First-principles data

DFT (PBEsol) run on NiCu (P-6m2), Fe substitutional on Ni (site 3 of 3), 20% Fe doping finished: lattice constant a = 2.474 Å, lattice constant c = 20.59 Å, mean distance from the doped site to its 12 nearest neighbours = 2.508 Å
DFT-LDA run on Ag (Fm-3m) finished: lattice constant a = 4.004 Å [measured: a = 4.08 Å (photographic X-ray diffraction)]
r2SCAN+D3(BJ) run on Pt2SSe2Te (P3m1), Cl substitutional on Te, 25% Cl doping finished: lattice constant a = 3.740 Å, lattice constant c = 10.37 Å, mean distance from the doped site to its 3 nearest neighbours = 2.563 Å, change in volume per atom = 0.422 %
rev-vdW-DF2 run on Zr2SSe3 (P3m1) finished: lattice constant a = 3.745 Å, lattice constant c = 12.11 Å
DFT (PBEsol) run on CrB4 (Immm) finished: lattice constant a = 2.829 Å, lattice constant b = 4.710 Å, lattice constant c = 5.464 Å, density = 4.344 g/cm³, mean distance to the nearest neighbour = 1.796 Å, shortest distance between two atoms = 1.723 Å [measured: a = 2.866, b = 4.744, c = 5.477 Å (diffraction, on the paper's own axes); CrB4 (Pnnm): density = 4.25 g/cm³ (theoretical density)]
r2SCAN meta-GGA run on CdZnSeTe (R3m), Ag substitutional on Zn, site fraction 1/7 finished: lattice constant a = 4.331 Å, lattice constant c = 21.33 Å, mean distance from the doped site to its 4 nearest neighbours = 2.708 Å, change in volume per atom = 0.649 %
r2SCAN meta-GGA run on ScIn3AlN5 (R3m) finished: lattice constant a = 3.428 Å, lattice constant c = 42.25 Å
DFT (PBE) run on NiGa2O4 (nickel gallium oxide) (R3m), Fe substitutional on Ni (4-fold site), site fraction 1/4 finished: lattice constant a = 5.962 Å, lattice constant c = 14.55 Å, mean distance from the doped site to its 4 nearest neighbours = 1.950 Å, change in volume per atom = 0.541 %